Simulation summary

HSE06@PBE run on rock-salt NaI finished: computed direct band gap = 4.578 eV; vs experiment: band gap 5.9 eV
r²SCAN run on Ca4SnPbO8 (P2/m), -1% biaxial strain in the (100) plane finished: volume per atom = 13.3 Å³/atom
LDA run on NbWO5 (Amm2), +2.4% biaxial strain in the (001) plane, other dimensions held finished: average DOS within approximately ±0.2 eV of the Fermi level = 0.485 states/eV per atom
GGA-PBEsol run on AuSb₄ (No. 15) finished: average DOS within approximately ±0.2 eV of the Fermi level = 0.438 states/eV per atom
PET-OMat-S (machine-learned potential) run on RhCu₂Al₆ (No. 12), -1% uniaxial strain parallel to [100] finished: E_strained − E_unstrained = 0.621 meV per atom, σ (uniaxial, tension positive) = -1.208 GPa
PW91 run on ScGaSb₂ (No. 156) finished: volume per atom = 33.3 Å³/atom
PBEsol+D3(BJ) run on CuZnO₂ (No. 115) finished: average DOS within approximately ±0.2 eV of the Fermi level = 0.588 states/eV per atom
B3LYP run on antifluorite Li2Te (Fm-3m) finished: computed E_gap = 4.37 eV
revTPSS run on Si₂CSn (No. 25), at p = 5 GPa finished: average DOS within approximately ±0.2 eV of the Fermi level = 0.235 states/eV per atom, average Fermi velocity = 8.660 10⁵ m/s
HSE06@PBE run on In2GaAl3P2N4 (P1) finished: computed direct band gap = 2.377 eV
PBE+D3(BJ) run on MoSSe (No. 186) finished: volume per atom = 18.4 Å³/atom
HSE03 run on BaZnOSe (No. 6), -1.5% isotropic strain within the (001) plane finished: computed E_gap = 1.63 eV
PET-OMAD-S (machine-learned potential) run on BaAl₂ (No. 129) finished: C44 = 21.74 GPa
GGA-PBE run on Mg₂PtPd (No. 225), -0.5% uniaxial strain parallel to [111] finished: average DOS within approximately ±0.2 eV of the Fermi level = 0.372 states/eV per atom, average Fermi velocity = 7.660 10⁵ m/s, E_strained − E_unstrained = 0.236 meV per atom, σ (uniaxial, tension positive) = -0.897 GPa
GGA-PBEsol run on WMoN (I-4m2) finished: volume per atom = 11.9 Å³/atom
MACE-MPA-0 (machine-learned potential) run on Pb₃Zr₂HfO₉ (No. 6) finished: E_f = -2.63 eV per atom
PBE+D4 run on cubic LaAlO₃ (No. 221), -1% isotropic strain within the (111) plane finished: E_strained − E_unstrained = 3.433 meV per atom, direction-averaged in-plane stress σip (positive for tension) = -4.838 GPa
GGA-PBE run on MgZn₂O₃ (No. 8) finished: hole conductivity effective mass (directional harmonic mean) = 0.683 m₀
SevenNet-0 (machine-learned potential) run on cubic spinel ZnIn₂O₄ finished: E_f = -1.55 eV per atom
GGA-PBEsol run on Li₂HSCl (No. 74) finished: E_f = -1.18 eV per atom
SevenNet-0 (machine-learned potential) run on mu-Ta₇Co₆, shear strain of +0.75% between the [0001] and [112̄0] directions finished: E_strained − E_unstrained = 0.047 meV per atom, shear stress component = 0.140 GPa
GFN1-xTB (tight binding) run on GeTi₃O₈ (No. 65) finished: volume per atom = 9.3 Å³/atom
MS2 run on In (No. 229), +1% uniaxial strain parallel to [111] finished: volume per atom = 25.7 Å³/atom; vs experiment: unstrained In (I4/mmm): volume 26.02 Å³/atom (diffraction)
MACE-MPA-0 (machine-learned potential) run on Ba₂TaTiO₆ (No. 123) finished: frequency of the lowest Γ-point optical mode (negative values denote imaginary frequencies) = 96.76 cm^-1